First-principles data

rev-vdW-DF2 predicts that Ti2PSe2 (space group R-3m) has a mean atomic volume of 19 Å³ per atom.
r2SCAN0 predicts that Zn8Ti7TaF48 (space group R-3) has a mean atomic volume of 13 Å³ per atom.
r²SCAN gives rutile TaO2 (space group P42/mnm) a mean atomic volume of 12 Å³ per atom. When TaO2 (I41/a) is measured, the volume is 11.31 Å³/atom (diffraction).
r²SCAN predicts that CsAgTe2 (space group C2/m) has a mean atomic volume of 38 Å³ per atom.
r2SCAN+rVV10 gives Tb2Se3 (space group Pnma) a mean atomic volume of 24 Å³ per atom.
r²SCAN predicts that pyrochlore Y2Ge2O7 has a mean atomic volume of 11 Å³ per atom. Experimentally, Y2Ge2O7 (P41212) has a volume of 13.02 Å³/atom (diffraction).
r²SCAN gives Sr2SnO4 (space group Cmce) a mean atomic volume of 15 Å³ per atom.
r²SCAN predicts that Sc4PdPt2 (space group R-3m) has a mean atomic volume of 20 Å³ per atom.